BeBaGeO4 (P3, no. 143) was studied in DFT (r2SCAN), where its shear modulus equals 27 GPa and its Young's modulus (Y) equals 69.5 GPa. Within DFT (r2SCAN), Al3Cr8B6 (Cmmm, no. 65) is found to have a shear modulus of 178.3 GPa and a Young's modulus (Y) of 414 GPa. Within r2SCAN+rVV10, ZrPtSe4 (R-3m, no. 166) is found to have a shear modulus of 20.1 GPa and a Young's modulus (Y) of 51.3 GPa. Cr3GeC (Cmcm, no. 63) was studied in DFT (r2SCAN), where its shear modulus equals 94.1 GPa and its Young's modulus (Y) equals 231 GPa. V3MgN4 (R-3m, no. 166) was studied in DFT (r2SCAN), where its shear modulus equals 137.8 GPa and its Young's modulus (Y) equals 348 GPa. Ag5Te2Br (Pnma) was studied in DFT (r2SCAN), where its shear modulus equals 10.1 GPa and its Young's modulus (Y) equals 28.1 GPa. Within DFT (r2SCAN), LaRu2P2 (I4/mmm) is found to have a shear modulus of 69 GPa and a Young's modulus (Y) of 174 GPa. ThRaN2 (P63/mmc, no. 194) was studied in DFT (r2SCAN), where its shear modulus equals 49 GPa and its Young's modulus (Y) equals 128 GPa. PbB2O3F2 (P31m, no. 157) was studied in DFT (r2SCAN), where its shear modulus equals 58 GPa and its Young's modulus (Y) equals 139 GPa. Within DFT (r2SCAN), double perovskite Ba2ScNbO6 (Fm-3m) is found to have a shear modulus of 101 GPa and a Young's modulus (Y) of 250 GPa. Within r2SCAN+rVV10, CsBrF2 (C2/m, no. 12) is found to have a shear modulus of 10.6 GPa and a Young's modulus (Y) of 27.5 GPa. sinoite (Si2ON2) was studied in r2SCAN+rVV10, where its shear modulus equals 101 GPa and its Young's modulus (Y) equals 239 GPa. Experiment gives it a shear modulus of 90.6 GPa (polycrystal, 100% dense, ultrasonic pulse-echo overlap and resonance) and a Young's modulus of 220 GPa (ceramic, hot-pressed).